1. Ti₄C₃ (R3m), under uniaxial strain of -2% in the [0001] direction: DFT (PBEsol) density of states N(E) averaged over approximately EF ± 0.2 eV 0.390 states/eV per atom, strain-induced change in total energy 3.977 meV atom⁻¹, axial stress under uniaxial loading (tensile positive) -5.558 GPa
2. V2CN (R-3m), on the lattice of Ti2CN: DFT (PBE) density of states N(E) averaged over approximately EF ± 0.2 eV 0.603 states/eV per atom, ⟨vF⟩ 3.327 10⁵ m/s
3. hcp cobalt: DFT (PBEsol) density of states N(E) averaged over approximately EF ± 0.2 eV 0.840 states/eV per atom, ⟨vF⟩ 3.783 10⁵ m/s, spin polarisation of the electronic states near the Fermi level -61.23 %, maximum local spin moment 1.573 μ_B [measured: ordered moment = 1.71 μB (powder, for Co)]
4. CoPd₂Fe (P2/m): optB88-vdW density of states N(E) averaged over approximately EF ± 0.2 eV 0.932 states/eV per atom, ⟨vF⟩ 3.232 10⁵ m/s, spin polarisation of the electronic states near the Fermi level -71.70 %, maximum local spin moment 2.982 μ_B